Computed values

Task: estimate the PBEsol result for CaIr2O6 (P-31m).
Answer: cell parameter a 5.238 Å, unit-cell parameter c 4.800 Å, ρ_calc 7.577 g/cm3 and average nearest-neighbor distance ⟨dNN⟩ 1.999 Å

Q: What does PBEsol give for CN2NbTa2 (Ama2) (with the lattice vectors of Ta2VCN2)?
A: The electron-phonon coupling constant λ is 0.305 and the electronic mean free path ℓ at 300 K is 10.11 nm.

Task: estimate the GW (G₀W₀@r2SCAN) result for CdGeO4SnZn (Pm).
Answer: computed minimum direct energy gap 1.841 eV

Task: estimate the HSE06 result for Mg2HgZnSe4 (P3m1) (on the lattice of Mg2HgZnS4).
Answer: computed minimum direct energy gap 1.947 eV

Q: What does GW (G₀W₀@PBEsol) give for ordered In0.25Al0.75P (R3m)?
A: The computed VBM–CBM gap is 1.72 eV.

Q: What does PET-OMAD-S+D3(BJ) (machine-learned potential) give for IGZO (R3m) (under biaxial strain of -0.5% in the (10-10) plane)?
A: The volume per atom is 11.5 Å³/atom.

Task: estimate the r2SCAN+D4 result for Cl6CsSrTl (P312).
Answer: volume per atom 37.3 Å³/atom

Q: What does SevenNet-0 (machine-learned potential) give for Ge4OS7 (P1)?
A: The S-wave velocity of the polycrystalline material is 1.988 km/s and the elastic Debye temperature θD is 226.2 K.

Task: estimate the LDA result for Rh3Ti5 (Im-3m).
Answer: density of states within about 0.2 eV of the Fermi energy 1.020 states/eV per atom

Task: estimate the vdW-DF-C09 result for RbTaF6 (Fm-3m).
Answer: volume per atom 24.3 Å³/atom

Q: What does PBEsol give for Ni8Sn (I4/mmm) (under biaxial strain of -3% in the (001) plane)?
A: The density of states within about 0.2 eV of the Fermi energy is 1.442 states/eV per atom, the spin polarization P close to the Fermi level is -47.69 %, the maximum spin magnetic moment on a single atom is 0.328 μ_B, the elastic strain energy is 17.76 meV/atom and the average of the two in-plane principal stresses (tension taken as positive) is -9.078 GPa.

Task: estimate the DD-r2SCANH result for Mg3ZnSe4 (Amm2) (+1% biaxial strain in the (010) plane).
Answer: computed minimum direct energy gap 3.920 eV

Task: estimate the r²SCAN result for O6Ra2SeZn (Fm-3m) (remark: without LO-TO splitting).
Answer: highest optical phonon frequency at Γ 586 cm⁻¹

Task: estimate the HSE06+D3(BJ) result for HfPtSSe3 (P3m1) (at 6 GPa).
Answer: density of states within about 0.2 eV of the Fermi energy 0.065 states/eV per atom

Task: estimate the PBEsol result for Cl6MgRbSb (P312).
Answer: hole effective mass (harmonic mean over directions) 4.059 m_0

Task: estimate the r2SCAN+rVV10 result for Pd2Cd3 (P-3m1).
Answer: density of states within about 0.2 eV of the Fermi energy 0.353 states/eV per atom

Task: estimate the HSE12s+SOC result for AlAu2BaZn (I-4m2) (with the lattice vectors of BaMgAu2Zn).
Answer: density of states within about 0.2 eV of the Fermi energy 0.382 states/eV per atom

Task: estimate the r²SCAN result for AlBeGaSe4 (I-4) (under biaxial strain of -0.8% in the (001) plane).
Answer: volume per atom 22.3 Å³/atom

Task: estimate the PBEsol result for CaSiSr (P4_2/mmc).
Answer: formation energy -0.38 eV atom⁻¹

Task: estimate the r2SCAN+D3(BJ) result for huanzalaite (magnesium tungstate) (sheared by +3.38% between the [100] and [010] axes).
Answer: computed minimum direct energy gap 3.929 eV
As measured, unstrained MgWO4 (P2/c) has a band gap of 4.95 eV (77 K, excitation threshold of thermally stimulated luminescence).

Task: estimate the HSE06 result for ordered TiSe0.5S0.5 (Imma) (remark: doubtful: it relaxed to a cell whose proportions differ from the given one's by over 8%).
Answer: density of states within about 0.2 eV of the Fermi energy 0.438 states/eV per atom

Q: What does MACE-MPA-0 (machine-learned potential) give for GaLaOSe2 (Pbcm)?
A: The volume per atom is 20.7 Å³/atom.

Task: estimate the r²SCAN result for CuSi (Immm).
Answer: volume per atom 13.8 Å³/atom

Q: What does PBEsol give for AgNi2Zn (P4/mmm) (at 6 GPa)?
A: The density of states within about 0.2 eV of the Fermi energy is 0.433 states/eV per atom and the average vF is 4.890 10⁵ m/s.

Task: estimate the r2SCAN+SOC result for LaSbScTe (R3m) (with the lattice vectors of LaYSbTe).
Answer: computed VBM–CBM gap 0.00 eV

Task: estimate the HSE06 result for CdCo2O3 (P3m1) (remark: not the ground state; doubtful).
Answer: computed VBM–CBM gap 1.12 eV

Q: What does vdW-DF3-opt1 give for ReSSe3W (Pmn2_1)?
A: The volume per atom is 19.5 Å³/atom.

Task: estimate the LDA result for Pt2S3Te (P3m1) (+3% biaxial strain in the (0001) plane).
Answer: density of states within about 0.2 eV of the Fermi energy 0.296 states/eV per atom

Q: What does PET-OMAD-S (machine-learned potential) give for Ag3BiSe4 (I-42m)?
A: The volume per atom is 27.3 Å³/atom.

Q: What does HSE06 give for LaGe2 (R-3m) (remark: doubtful: it includes the strain energy of another functional's geometry)?
A: The formation energy is -0.64 eV atom⁻¹.

Task: estimate the mTASK result for Al2SSeTe (Cm) (with the lattice vectors of Ga2SSeTe).
Answer: computed VBM–CBM gap 2.92 eV

Q: What does MS2 give for BeNaSb (P6_3/mmc)?
A: The volume per atom is 22.8 Å³/atom.
Measurements on BeNaSb (P63/mmc) find a volume of 23.10 Å³/atom (diffraction).